DFT results

AgCuZnGeS4 in I-4
functional: DFT-LDA
volume: 18.9 Å^3/atom

Ti4VPd3 in P4/mmm
functional: PET-MAD-S 1.6 (machine-learned potential)
C44: 66.07 GPa
Poisson's ratio (Voigt–Reuss–Hill average): 0.392
longitudinal sound velocity vl (polycrystalline): 4.960 km/s
transverse wave speed cT in a polycrystalline solid: 2.088 km/s
elastic Debye temperature θD: 282.8 K

Rb2Sb2STe3 in P1
functional: r2SCAN+D3(BJ)-ATM
CBM effective mass: 0.71 mₑ

GaTaO4 in C2/m
functional: DFT (PBEsol)
remark: without LO-TO splitting
top zone-centre optical mode: 922 cm^-1

ZnIrF6 in R-3
functional: DFT (PBEsol)
enthalpy of formation: -1.75 eV/atom

YFe2GeSi in I4mm
functional: HSE06 hybrid DFT
net magnetic moment μ: 0.51 Bohr magnetons per atom

NaTlTe2 in R-3m
functional: PBEsol+D3
average DOS within approximately ±0.2 eV of the Fermi level: 0.450 states/eV per atom
mean Fermi speed: 3.723 10⁵ m/s

BaCaIr2N2 in P-4m2
functional: DFT (PBEsol)
remark: doubtful
phonon contribution to the c-axis resistivity at 300 K: 57.06 μΩ cm
mean free path le of conduction electrons at 300 K: 24.31 nm

SrCaAuCu in Amm2
functional: HSE06 hybrid DFT
computed bandgap energy: 0.00 eV

TaWCN in Pmn2_1
functional: r2SCAN meta-GGA
crystallographic density Dx: 15.50 g/cm^3
average nearest-neighbour interatomic distance: 2.167 Å
a-axis length: 2.942 Å
lattice constant b: 5.597 Å
unit cell dimension c: 5.085 Å
mean W-site bond distance (CN = 6): 2.163 Å

HfCuIn in P6_3mc
functional: PET-OMat-S (machine-learned potential)
enthalpy of formation: -0.15 eV/atom

Ca2RuRhGe2 in P-4m2, at the lattice parameters of Sr2RuRhGe2
functional: DFT (PBEsol)
ρλ along the c-axis: 19.14 10⁻¹⁶ Ω m²

fluorite-type PtSn2
functional: MACE-MPA-0 (machine-learned potential)
volume: 23.5 Å^3/atom
experiment: volume 22.25 Å³/atom (diffraction)

Ga4BNP4 in R3m
functional: TM
remark: doubtful: it includes the strain energy of another functional's geometry
enthalpy of formation: -0.17 eV/atom

CaHOBr in P6_3mc
functional: AM05
volume: 17.2 Å^3/atom

Zr2CoNi in P2_1/m, +1% isotropic strain within the (001) plane
functional: r2SCAN+rVV10
average DOS within approximately ±0.2 eV of the Fermi level: 0.802 states/eV per atom
total energy per atom referenced to zero strain: 1.514 meV atom⁻¹
average in-plane stress (tensile positive): 1.410 GPa

Al3PAs2 in P3m1, uniaxially strained by +2% along [1-100]
functional: PET-OMAD-S (machine-learned potential)
volume: 22.2 Å^3/atom

Al2B3N5 in I-4m2, +1% isotropic strain within the (100) plane
functional: r2SCAN meta-GGA
volume: 7.7 Å^3/atom

La2Ba2S3OCl2 in Pm
functional: MACE-MPA-0 (machine-learned potential)
lowest zone-centre optic mode frequency (negative when imaginary): -97.08 cm^-1

Be2CdZnTe4 in P3m1
functional: DD-r2SCANH+SOC
computed smallest direct gap: 2.337 eV

Ti4MoAl3 in I4/mmm
functional: DFT (PBEsol)
computed bandgap energy: 0.00 eV

B6P2AsSb3 in P3m1
functional: SevenNet-l3i5 (machine-learned potential)
remark: without LO-TO splitting
top zone-centre optical mode: 702 cm^-1

CrAlH6 in R-3
functional: HSE03
computed bandgap energy: 2.53 eV

YIn2ScO6 in P1
functional: SevenNet-0 (machine-learned potential)
enthalpy of formation: -2.57 eV/atom

RbBiSeTe in R3m
functional: PET-MAD-S 1.6 (machine-learned potential)
volume: 35.8 Å^3/atom

HfGaAl2 in P4/mmm
functional: r2SCAN meta-GGA
volume: 16.6 Å^3/atom

GeSi3C4 in P-4m2, +3% uniaxial strain along [001]
functional: r2SCAN meta-GGA
remark: without LO-TO splitting
top zone-centre optical mode: 900 cm^-1

Ge3O4 in P2_1/c
functional: r2SCAN+rVV10
lowest zone-centre optic mode frequency (negative when imaginary): 107.5 cm^-1

MoN2 in P-6m2, at p = 5 GPa
functional: DFT (PBEsol)
lowest zone-centre optic mode frequency (negative when imaginary): 585.6 cm^-1
directionally averaged lattice thermal conductivity κL at 300 K: 181.1 W/mK
κL (⊥ c, 300 K): 166.2 W/mK
phonon thermal conductivity along the c-axis at 300 K: 210.8 W/mK
mean κ_lat of the monoisotopic crystal at T = 300 K: 255.8 W/mK

Ti2S in P6_3/mmc, at the lattice parameters of Ti2Se
functional: HSE06 hybrid DFT
computed bandgap energy: 0.00 eV
experiment: unstrained Ti2S (Pnnm): band gap 0 eV (metallic, no gap)

VAgAl2 in P4/mmm
functional: PET-OMAD-S (machine-learned potential)
lowest zone-centre optic mode frequency (negative when imaginary): 73.59 cm^-1

CaCdCu4O6 in Pmm2, +3% biaxial strain in the (100) plane, other dimensions held
functional: r2SCAN+SOC
average DOS within approximately ±0.4 eV of the Fermi level: 0.297 states/eV per atom
total energy per atom referenced to zero strain: 10.07 meV atom⁻¹
average in-plane stress (tensile positive): 4.356 GPa